First-principles data

According to r2SCAN meta-GGA, Ti₂ZrN₃ in C2/m, No. 12 has a cell volume per atom of 10.5 Å^3/atom.
According to DFT (PBEsol), GaScN2 in P3m1 has a cell volume per atom of 12.8 Å^3/atom.
At the PBE+D3(BJ) level, ReVS₂Te₂ in P6̄m2, No. 187 shows a cell volume per atom of 18.7 Å^3/atom.
Experiment gives unstrained AlF3 (R-3c) a volume of 10.90 Å³/atom (diffraction). According to PBE+D3(BJ), ReO3-type AlF₃ (+1.5% biaxial strain in the (111) plane) has a cell volume per atom of 12.0 Å^3/atom.
At the PET-OMat-S (machine-learned potential) level, CsAgF2 in P4/mmm shows a cell volume per atom of 22.6 Å^3/atom.
According to MACE-MPA-0 (machine-learned potential), NbZrO₄ in P2₁/m, No. 11 (at 6 GPa) has a cell volume per atom of 11.0 Å^3/atom.
In the lab, TiO2 (P42/mnm) shows a volume of 10.39 Å³/atom (300 K, diffraction). At the SevenNet-l3i5 (machine-learned potential) level, rutile TiO₂ in P4₂/mnm, No. 136 shows a cell volume per atom of 10.7 Å^3/atom.
According to DFT (PBEsol), Ag4Cu5Sn2Sb in Cm has a cell volume per atom of 16.0 Å^3/atom.
At the DFT (PBE) level, Ge₂BiGa₃S₈ in C222, No. 21 shows a cell volume per atom of 20.8 Å^3/atom.
At the DFT (PBE) level, AlIn₂BC₂ in P6̄m2, No. 187 (at 2 GPa) shows a cell volume per atom of 14.7 Å^3/atom.
At the vdW-DF-C09 level, ZrWMo in Imma shows a cell volume per atom of 18.1 Å^3/atom.
At the DFT (PBE) level, Bi₂Sn₂Ni₃ in Cm, No. 8 shows a cell volume per atom of 20.2 Å^3/atom.